First-principles data

Crystal & Symmetry & System & Method & Result & experiment \\
\hline
(001) orthorhombic BaCl2 surface & - & - & r2SCAN & E_surf 0.3 J/m^2 & - \\
monoclinic NaAsTe2 & C2/c & - & DD-r²SCANH with spin-orbit coupling & calculated band gap Eg 1.0 eV & - \\
trigonal Sr2SeCl2 & P-3m1 & - & HSE06 & calculated direct band gap 4.61 eV & - \\
orthorhombic CaMgF4 & Cmc21 & - & r2SCAN & average volume per atom 12 Å³/atom & - \\
(31-1) monoclinic Th2Tc2C3 surface & C2/m & - & r2SCAN & E_surf 1.3 J/m^2 & - \\
Li2Mg3Cl8 & C2/m & - & the RPA on the volume (on r²SCAN's orbitals) & RPA atomic volume 20.70 Å³/atom & - \\
Ca3AsN & Pm-3m & - & diffusion Monte Carlo on cohesion (with LDA's fixed nodes, against r²SCAN) & DMC correction to the cohesive energy -0.26 eV per atom & - \\
tetragonal Al2CS & I-42d & - & r2SCAN & rigidity modulus 74.6 GPa; elastic modulus (E) 186 GPa & - \\
Mg5Au4Ge & P4/mmm & - & r2SCAN & mass density 9.17 g cm⁻³; energy relative to competing phases 46 meV atom⁻¹; cohesive energy (E_coh) 3.11 eV per atom; N(EF) 0.26 per eV per atom & - \\
reidite (ZrSiO4) & - & - & SCAN & net spin moment 0.0 μ_B/atom & - \\
orthorhombic TiGeO4 & Cmmm & temperature: 300, carriers: electrons, doping: 19 & AMSET in r²SCAN with spin-orbit coupling & μe (AMSET, 300 K) 95 cm²/(V s); Seebeck coefficient calculated with AMSET at 300 K and an electron concentration of 10¹⁹ cm⁻³ -195 μV/K; AMSET power factor at 300 K and optimal electron doping 6.7 μW/(cm K²) & - \\
fluorite-type BaF2 & - & - & r2SCAN & rigidity modulus 26 GPa; elastic modulus (E) 68 GPa & shear modulus 25 GPa, Young's modulus 66.03 GPa (surface modulus of uncoated optical substrate) \\
monoclinic LiVF5·H2O & C2 & - & r²SCAN+U & average volume per atom 11 Å³/atom & - \\
(105) tetragonal Ti3Pd2 surface & I4/mmm & - & r2SCAN & E_vac − EF 4.1 eV & - \\
Rb2SiI6 & Fm-3m & - & r²SCAN+rVV10 & rigidity modulus 8 GPa; elastic modulus (E) 20 GPa & - \\
(331) cubic RaF2 surface & Fm-3m & - & r2SCAN & E_surf 0.4 J/m^2 & - \\
zincite (ZnO) & - & - & r2SCAN & average volume per atom 12 Å³/atom & volume 11.90 Å³/atom (293 K, diffraction) \\
ferroelectric LiNbO3 & - & - & HSE06 & net spin moment 0.0 μ_B/atom & - \\
triclinic Mn2Al13 & P-1 & - & r2SCAN & bulk modulus 86 GPa & - \\
cubic HgFe2O4 & Fd-3m & - & HSE06 & calculated band gap Eg 2.5 eV & - \\
(100) perovskite TmVO3 surface & - & - & r2SCAN & E_surf 1.6 J/m^2 & - \\
Ti2SnC MAX phase & - & - & r2SCAN & ρ(300 K) for 8 nm × 8 nm wire from r2SCAN 20.7 μΩ·cm & - \\
Fe13Ge3 & Pm-3m & - & r2SCAN & site magnetic moment (max.) 2.88 Bohr magnetons; μ0M 2.03 T; absolute spin polarisation at the Fermi level 48 %; energetic preference for ferromagnetism over the lowest-lying alternative ordering 100 meV per magnetic atom & - \\
TiP-type ZrP & - & - & r2SCAN & net spin moment 0.0 μ_B/atom & - \\
tetragonal La2WO6 & I-42m & - & PBE0 & average volume per atom 17 Å³/atom & La2WO6 (Pmn21): volume 15.04 Å³/atom (298 K, diffraction) \\
NbCu2 & P6/mmm & (10-10) surface & r2SCAN & E_vac − EF 5.1 eV & - \\
tetragonal LiCaPaF8 & I-4 & - & HSE06 & calculated direct band gap 6.50 eV & - \\
monoclinic Ni7Pd3 & C2/m & - & r2SCAN & ΔHf 0.0 eV per atom & - \\
orthorhombic AgAsSe & Pnma & - & r2SCAN & mass density 5.66 g cm⁻³; energy relative to competing phases 31 meV atom⁻¹; cohesive energy (E_coh) 2.84 eV per atom; N(EF) 0.07 per eV per atom & - \\
C14 ScFe2 & P63/mmc & - & r²SCAN+DMFT at 600 K with a fixed double counting & DMFT magnetic-ion character of the band-edge states (lesser of the two edge values, 0 if there is no gap or a broad band defines it) 0.00 % & - \\
Ge3P4 & P-43m & - & r²SCAN+rVV10 & bulk modulus 66 GPa & - \\
orthorhombic Ca7Ge3N2 & Cmmm & - & r2SCAN & mass density 3.28 g cm⁻³; energy relative to competing phases -8 meV atom⁻¹; cohesive energy (E_coh) 3.84 eV per atom; N(EF) 0.16 per eV per atom & - \\